First-principles data

InAlSe2 [C2/m] by r²SCAN -> theoretical density 4.240 g/cm3, average nearest-neighbor distance ⟨d$_{NN}$⟩ 2.501 Å, lattice parameter a 11.15 Å, lattice constant b 6.003 Å, c-axis lattice parameter 7.025 Å, cell angle beta (conventional cell) 93.06 °
Al$_2$GaInP$_4$ [P$\bar{4}$2m] by evGW0@r2SCAN -> calculated minimum direct band gap 2.311 eV
Sn$_3$Ti$_2$S$_7$Se$_3$ [P3m1], -0.75% uniaxial strain along [11-20] by r2SCAN+D3(BJ) (remark: doubtful) -> cell volume per atom 22.4 Å³ per atom
SrCaNBr [R-3m], on the lattice of SrCaNI by DD-r2SCANH -> calculated minimum direct band gap 3.743 eV
Cd$_3$Mg$_2$Te$_5$ [I$\bar{4}$m2], +2.4% uniaxial strain along [100] by HSE -> calculated E$_g$ 2.05 eV; vs expt.: Cd0.6Mg0.4Te (alloy, F-43m): band gap = 2.35 eV (film, 5 K)
CGe$_2$Si$_5$ [R3m] by GGA-PBEsol -> E$_{form}$ 0.26 eV per atom
Ti$_3$Te$_2$Se [R32] by HSE (remark: without LO-TO splitting) -> maximum zone-center phonon frequency (no LO-TO splitting) 299 1/cm
Cd2Sn3O8 [C2/m] by DFT-LDA (remark: doubtful) -> reciprocal of the direction-averaged inverse hole effective mass 2.534 m0
α-krypton difluoride by HSE06+D3 -> calculated minimum direct band gap 5.554 eV
PtRhCo$_8$ [P4/m] by PBEsol+SOC (remark: doubtful: it includes the strain energy of another functional's geometry) -> energy of mixing ΔE$_{mix}$ (reference states: Co$_4$Pt and Co$_4$Rh, both in space group I4/m) 1.354 meV/atom
RbCs$_3$Te$_2$ [P$\bar{4}$m2], at 0.5 GPa by HSEsol -> calculated minimum direct band gap 2.557 eV
Nb$_2$LuLaO$_8$ [Cm] by mBEEF -> calculated E$_g$ 3.30 eV
HfRuIrTl [F-43m], on the lattice of HfRuIrAl by HSE03 -> calculated E$_g$ 0.00 eV
PbV$_5$ [Cmmm] by r²SCAN -> cell volume per atom 14.8 Å³ per atom
Cd$_4$SnSe$_5$ [I$\bar{4}$] by DFT-LDA -> E$_{form}$ -0.41 eV per atom
AlBN$_2$ [Cm], +1% biaxial strain in the (010) plane by SCAN+rVV10 -> cell volume per atom 8.7 Å³ per atom
NiRhCaGe$_2$ [I$\bar{4}$m2] by r²SCAN -> calculated E$_g$ 0.00 eV
NaSnAs [P63mc] by PET-OMat-S+D3(BJ) (machine-learned potential) -> cell volume per atom 26.4 Å³ per atom
SrMg2H6 [P-31m] by DFT-LDA -> E$_{form}$ -0.41 eV per atom
Ni$_4$RhTa [F$\bar{4}$3m], +1.5% biaxial strain in the (001) plane, other dimensions held by r2SCAN+rVV10 -> N(E) within ~0.2 eV of E$_F$ 1.060 states/eV per atom, E$_{strain}$ 9.956 meV/atom, average in-plane stress (σ$_{xx}$ + σ$_{yy}$)/2 (tensile > 0) 8.493 GPa
CuAgRuTa [Pmmm] by MACE-MPA-0 (machine-learned potential) -> shear modulus (VRH average) 51.92 GPa, Young's modulus (Voigt–Reuss–Hill average) 141.7 GPa, isotropic Poisson ratio (VRH) 0.364, longitudinal wave velocity of the polycrystalline aggregate 4.410 km/s, shear sound speed (polycrystalline) 2.037 km/s, Debye temperature from elastic constants 276.8 K
BVO [C2/m] by HSE -> theoretical density 5.442 g/cm3, average nearest-neighbor distance ⟨d$_{NN}$⟩ 1.771 Å, lattice parameter a 10.78 Å, lattice constant b 10.13 Å, c-axis lattice parameter 7.352 Å, cell angle beta (conventional cell) 99.80 °; vs expt.: BiVO4 (pucherite, Pbcn): density = 6.57 g/cm³ (calculated from X-ray cell)
GaZn$_2$LiS$_4$ [I$\bar{4}$2m], at 5 GPa by DFT-LDA -> cell volume per atom 17.6 Å³ per atom
TiAu$_2$Se$_3$ [Imm2] by PBE0+SOC -> calculated E$_g$ 1.57 eV